[r²SCANh] Ba₂YInSe₅ [Cmc2₁]: V/N = 30 Å^3/atom [measured: volume 29.37 Å³/atom (153 K, diffraction)]
[r²SCAN+D4] RbClO₃ [R3m]: V/N = 17 Å^3/atom [measured: volume 17.51 Å³/atom (diffraction)]
[LDA] zinc-blende ZnSe [F-43m]: V/N = 22 Å^3/atom [measured: volume 22.76 Å³/atom (diffraction)]
[PBE0] LuNiC₂ [Amm2]: V/N = 11 Å^3/atom
[GGA-PBE] ZrPt [Cmcm]: V/N = 19 Å^3/atom [measured: ZrPt (Pm-3m): volume 18.13 Å³/atom (diffraction)]
[HSEsol] Li2EuGeS4 [I-42m]: V/N = 20 Å^3/atom
[r²SCAN+D4] C54 TiSi₂: V/N = 14 Å^3/atom [measured: volume 14.14 Å³/atom (diffraction)]
[r²SCAN+D3] Hf₂Au [I4/mmm]: V/N = 20 Å^3/atom [measured: volume 20.19 Å³/atom (diffraction)]